{"compound": "Ni6PtMn", "space_group": "No. 225", "method": "DFT-PBEsol", "remark": "doubtful", "spin polarisation of the electronic states near the Fermi level [%]": -46.40}
{"compound": "VTiO4", "space_group": "No. 7", "method": "DFT-PBE", "spin polarisation of the electronic states near the Fermi level [%]": 89.11, "maximum atom-resolved spin moment [Bohr magnetons]": 0.922}
{"compound": "tetragonal CoLa2O4", "space_group": "No. 139", "system": "+2% uniaxial strain along [100], other dimensions held", "method": "DFT-PBE", "remark": "doubtful", "spin polarisation of the electronic states near the Fermi level [%]": -70.48}
{"compound": "VCuKN2", "space_group": "No. 115", "system": "-1.5% biaxial strain in the (001) plane, other dimensions held", "method": "DFT-PBEsol", "remark": "doubtful", "spin polarisation of the electronic states near the Fermi level [%]": 8.21, "maximum atom-resolved spin moment [Bohr magnetons]": 0.634}
{"compound": "Co4CaO8", "space_group": "No. 166", "method": "DFT-PBEsol", "remark": "doubtful: the average over energy may be far from the value at the Fermi level itself, and can even change the other way", "spin polarisation of the electronic states near the Fermi level [%]": -61.57}
{"compound": "Fe3SbO7", "space_group": "No. 160", "method": "DFT-PBE", "spin polarisation of the electronic states near the Fermi level [%]": -3.87, "maximum atom-resolved spin moment [Bohr magnetons]": 3.934}
{"compound": "Sr2Cu3O4Br2", "space_group": "I4/mmm", "method": "DFT-PBEsol", "spin polarisation of the electronic states near the Fermi level [%]": 10.01, "maximum atom-resolved spin moment [Bohr magnetons]": 0.456}
{"compound": "manganese disulphide", "space_group": "No. 205", "method": "DFT-r2SCAN", "spin polarisation of the electronic states near the Fermi level [%]": -86.36, "maximum atom-resolved spin moment [Bohr magnetons]": 1.176, "expt.": "MnS2 (pyrite, Pa-3): ordered moment 5 μB (for Mn)"}
{"compound": "Pt3FeCo4", "space_group": "No. 139", "system": "+2% biaxial strain in the (001) plane", "method": "DFT-PBE", "remark": "doubtful", "spin polarisation of the electronic states near the Fermi level [%]": -71.56, "E_strained − E_unstrained [meV atom⁻¹]": 7.987}
{"compound": "PtCeSi2", "space_group": "No. 63", "system": "+1% biaxial strain in the (100) plane", "method": "DFT-PBE", "spin polarisation of the electronic states near the Fermi level [%]": 57.98, "maximum atom-resolved spin moment [Bohr magnetons]": 0.381, "E_strained − E_unstrained [meV atom⁻¹]": 2.578, "average in-plane stress (σ_xx + σ_yy)/2 (tensile > 0) [GPa]": 2.165, "expt.": "unstrained PtCeSi2 (CeNiGe2-type orthorhombic, Cmcm): ordered moment 0.45 μB (powder, for Ce, 0.3 K, neutron diffraction)"}
{"compound": "TaNb2VO8", "space_group": "No. 10", "method": "DFT-PBE", "spin polarisation of the electronic states near the Fermi level [%]": 33.98, "maximum atom-resolved spin moment [Bohr magnetons]": 1.568}
{"compound": "PdCoMn2", "space_group": "No. 123", "method": "DFT-PBE", "remark": "doubtful", "spin polarisation of the electronic states near the Fermi level [%]": 52.68}